DFT results

* TiRhAs (space group Pnma, no. 62): r2SCAN+rVV10 crystal density 8.43 g cm⁻³, decomposition energy (negative if stable) 30 meV per atom, cohesive energy of the solid 5.58 eV per atom, density of states at the Fermi level 0.14 per eV per atom
* Co3Sn3As4 (space group C2, no. 5): r2SCAN+rVV10 crystal density 7.81 g cm⁻³, decomposition energy (negative if stable) 81 meV per atom, cohesive energy of the solid 3.86 eV per atom, density of states at the Fermi level 0.28 per eV per atom
* HfMo2O5 (space group C2/c, no. 15): r²SCAN maximum on-site magnetic moment 0.83 Bohr magnetons, saturation magnetisation μ_0M_s 0.00 T, energetic preference for ferromagnetism over the lowest-lying alternative ordering -117 meV per magnetic atom
* BaPd6TiSe2S6 (space group R-3, no. 148), (10-11) slab: r²SCAN work function 2.96 eV
* KTmAgO2 (space group P3, no. 143): r²SCAN (remark: 4f moments left out) net spin moment 0.00 μB per atom
* ZnGeN2 (space group I-42d, no. 122), ISPIN = 1: r²SCAN atomic volume 11.3 Å3/atom [expt.: ZnGeN2 (Pna21): volume 11.40 Å³/atom (diffraction)]
* CoRuO3 (space group Pmn21): r2SCAN+U enthalpy of formation -1.23 eV per atom
* LiLa4MoTc2O12 (space group P-1, no. 2), (010) slab: r²SCAN (remark: may be polar) γ_surf 1.45 J/m^2